Task: estimate the DFT (LDA) result for ReIrCu2N6 (space group R-3) (at 8 GPa).
Answer: calculated band gap 0.0 eV

Q: What does DFT (PBE) give for Y2CoGa8 (space group P4/mmm) (+2.4% biaxial strain in the (110) plane, other dimensions held)?
A: The density of states within about 0.4 eV of the Fermi energy is 0.347 states/eV per atom.

Q: What does DFT (PBE) give for TmPt3Ni12 (space group P4/mmm)?
A: The cell volume per atom is 13 Å3/atom.

Task: estimate the PBE+D4 result for Ga₄Sb₃Bi (space group P-4m2, No. 115).
Answer: cell volume per atom 30 Å3/atom

Q: What does WC give for Sc₃PbC (space group Pm-3m, No. 221)?
A: The density of states within about 0.2 eV of the Fermi energy is 0.501 states/eV per atom, the Hill-averaged shear modulus GH is 82.28 GPa, the E_VRH is 195.6 GPa, the C11 is 228.4 GPa, the C12 is 42.68 GPa and the C44 is 75.89 GPa.

Q: What does DFT (PBEsol) give for β-ErH₂ (remark: doubtful: the run may have ended in a false, metastable or unconverged electronic or spin state)?
A: The density of states within about 0.2 eV of the Fermi energy is 5.312 states/eV per atom, the ⟨vF⟩ is 0.348 10⁵ m/s, the spin polarization near the Fermi level is -95.65 % and the largest single-site spin moment (m_max) is 2.466 Bohr magnetons.
As measured, ErH2 (Fm-3m) has an ordered moment of 2.75 μB (powder, for Er, 166Er Mössbauer hyperfine field).

Task: estimate the rVV10 result for WMoSTe₃ (space group P3m1, No. 156) (remark: without LO-TO splitting).
Answer: ω_max(Γ) 375 cm-1

Q: What does DFT (PBE) give for HfTiO₄ (space group P-4m2, No. 115) (at 5 GPa)?
A: The unit cell dimension a is 3.479 angstrom, the c lattice constant is 5.144 angstrom, the D_calc is 7.743 g/cm3, the average nearest-neighbor distance ⟨dNN⟩ is 1.982 angstrom, the shortest Hf nearest-neighbour distance is 2.006 angstrom and the maximum first-shell bond length around hafnium is 2.006 angstrom.
In experiments on HfTiO4 (Pbcn) at ambient pressure, the density is 7.21 g/cm³.

Q: What does MACE-MPA-0 (machine-learned potential) give for CoAl₂B₆ (space group R-3m, No. 166) (remark: not the ground state)?
A: The C44 is 19.79 GPa and the polycrystalline Poisson's ratio ν (Hill average) is 0.382.

Task: estimate the DFT (PBEsol) result for Zn₂SeTe (space group P3m1, No. 156) (at 2 GPa).
Answer: cell volume per atom 24 Å3/atom

Q: What does DFT (PBE) give for Ag₈Cu₇Al (space group P3m1, No. 156) (uniaxial [11-20] strain of +1.5%, laterally clamped) (remark: doubtful)?
A: The density of states within about 0.4 eV of the Fermi energy is 0.293 states/eV per atom.

Task: estimate the PBE+D3(BJ) result for InAlPSb (space group Pmm2, No. 25) (+1.5% (010) biaxial strain, out-of-plane dimension fixed).
Answer: calculated band gap 0.2 eV